At the PET-MAD-S 1.6+D3(BJ) (machine-learned potential) level, YTeBr (Pmmn) (+2% biaxial strain in the (001) plane) shows a volume of 35.7 Å³ per atom.
At the DFT (r2SCAN) level, CsLiGeF6 (P312) (+3% biaxial strain in the (0001) plane) shows a volume of 17.4 Å³ per atom.
According to PET-MAD-S 1.6 (machine-learned potential), Ga3BaSi (I4mm, #107) has a volume of 21.8 Å³ per atom.
According to hybrid DFT (HSE06), PdPtRhSc (Pmmm, #47) has a volume of 15.3 Å³ per atom.
According to vdW-DF3-opt1, xenon difluoride (I4/mmm, #139) (P = 2 GPa) has a volume of 18.5 Å³ per atom.
At the hybrid DFT (HSE06) level, AlInO3 (P63/mmc, #194) (P = 3 GPa) shows a volume of 10.7 Å³ per atom.
In experiments on unstrained CaWO4 (I41/a), the volume is 13.03 Å³/atom (diffraction). According to DFT (PBEsol), calcium tungstate (P2/c, #13) (+0.8% (100) biaxial strain) has a volume of 12.8 Å³ per atom.
At the PET-OMat-S (machine-learned potential) level, IrLa2Ca (R3m, #160) shows a volume of 37.4 Å³ per atom.
At the PET-OMat-S (machine-learned potential) level, HgTl2PbBr4 (C2/m) (-1.5% biaxial strain in the (010) plane) shows a volume of 36.5 Å³ per atom.
According to HSE12, CuIrMo3Ti3 (R3, #146) has a volume of 14.9 Å³ per atom.
According to r2SCAN+D3(BJ)-ATM, MgBaO2 (P3121, #152) has a volume of 16.8 Å³ per atom.
Experimentally, unstrained PdTe2 (P-3m1) has a volume of 23.90 Å³/atom (113 K, diffraction). At the hybrid DFT (HSE06) level, PdTe2 (P-3m1) (-1.5% uniaxial strain along [0001]) shows a volume of 24.2 Å³ per atom.
According to DFT (PBEsol), PbRuTaLi (F-43m, #216) has a volume of 16.0 Å³ per atom.
As measured, Pt2Nb (Immm) has a volume of 15.60 Å³/atom (diffraction). At the r2SCAN+SOC level, Pt2Nb (Cmcm, #63) shows a volume of 16.2 Å³ per atom.
In experiments on NbNO (P21/c), the volume is 10.65 Å³/atom (diffraction). According to MS-B86bl, baddeleyite-type NbNO (P21/c, #14) has a volume of 10.8 Å³ per atom.
At the DFT (r2SCAN) level, Co4As4SeS3 (R3) shows a volume of 14.7 Å³ per atom.
According to SevenNet-l3i5 (machine-learned potential), CuNiGe4 (R-3m) has a volume of 16.4 Å³ per atom.
At the PET-MAD-S 1.6 (machine-learned potential) level, SnZnV4C2 (P-6m2, #187) shows a volume of 12.6 Å³ per atom.
At the rVV10 level, thionyl chloride (P21/m, #11) (P = 2 GPa) shows a volume of 20.8 Å³ per atom.
According to HSE12s, Zr2N (P-3m1, #164) has a volume of 16.2 Å³ per atom.
According to rev-vdW-DF2, CaKRbH4 (I4mm, #107) has a volume of 20.1 Å³ per atom.
Experimentally, unstrained Al4SiC4 (P63mc) has a volume of 11.20 Å³/atom (298 K, diffraction). According to PBE0, α-Al4SiC4 (+3% uniaxial deformation along [1-100]) has a volume of 11.3 Å³ per atom.
According to mBEEF, InFe2Ge (Fm-3m, #225) (remark: not the ground state; doubtful) has a volume of 14.3 Å³ per atom.
At the DFT-LDA level, CdHOF (Pmn21, #31) shows a volume of 10.7 Å³ per atom.